[LAK] HfZr3Si2Ge2 in Pm (remark: doubtful: it includes the strain energy of another functional's geometry): ΔHf = -0.8 eV/atom
[PBEsol] Mo₄TaW₅ in P4/mmm, +1.5% biaxial strain in the (001) plane: E(ε) − E(0) = 11.04 meV per atom, mean in-plane normal stress in the tension-positive convention = 7.641 GPa
[r2SCAN] Mg₃Pt₂Sn₄ in C2/m: theoretical band gap = 0.0 eV
[r2SCAN] F₆Fr₂Pt in Fm3̄m, on the lattice of Fr2NiF6: energy at which optical absorption first reaches 10 per micrometre = 5.459 eV, R(589 nm) = 6.249 %, real refractive index (589 nm) = 1.667, 589 nm extinction coefficient = 0.000, real refractive index (193 nm) = 2.373, 193 nm extinction coefficient = 0.009
[SCAN+rVV10] AlGaSe₂ in I4/mcm (remark: doubtful: the gap is so narrow that the bands may be inverted): hole effective mass (harmonic mean over directions) = 0.389 m_e
[PBEsol] Fe5Pt6Co in Cmmm: density of states within about 0.4 eV of the Fermi energy = 0.784 states/eV per atom, spin polarisation near the Fermi level = -41.00 %, largest local magnetic moment (spin contribution) = 3.008 μ_B
[DD-PBE0] BaHIS in P6₃mc: theoretical minimum direct energy gap = 5.941 eV
[PBEsol] Al₄GeRu₆Si in C2/m, +1% uniaxial strain along [100], other dimensions held: R(589 nm) = 33.18 %, real refractive index (589 nm) = 2.825, 589 nm extinction coefficient = 1.510, real refractive index (193 nm) = 2.841, 193 nm extinction coefficient = 1.650
[GW (G0W0@HSE06)] I₄K₃Rb in Cmmm, on the lattice of RbTl3I4: theoretical minimum direct energy gap = 6.426 eV
[r2SCAN] B₄Mo in Immm: density of states within about 0.2 eV of the Fermi energy = 0.076 states/eV per atom
[PET-OMat-S (machine-learned potential)] CdMg₃O₆Sn in R3m: elastic constant C44 = 21.63 GPa, polycrystalline Poisson's ratio ν (Hill average) = 0.380, longitudinal wave velocity of the polycrystalline aggregate = 5.620 km/s, polycrystalline transverse sound velocity = 2.475 km/s, Debye temperature (elastic) = 346.7 K
[r2SCAN] Al₈Pb in I4/mmm, on the lattice of Al8Ge: bulk modulus K = 114 GPa
[HSE12s] Co₃Fe₃Pd₂ in P3m1: magnetization M = 2.0 μB/atom
[PBEsol+DMFT] Ni₅Rh₃ in I4̄m2: largest long-lived d-shell local moment in the paramagnetic state = 0.268 μ_B, maximum short-time (τ = 0) d-shell moment = 1.271 μ_B, mass enhancement factor = 1.685
[OFR2] CePtSi in I4₁md: theoretical band gap = 0.0 eV; vs experimental value: band gap 0 eV (a metal, no gap)
[PBEsol] CdK₂Sn in Cmcm: cell volume per atom = 37 A^3/atom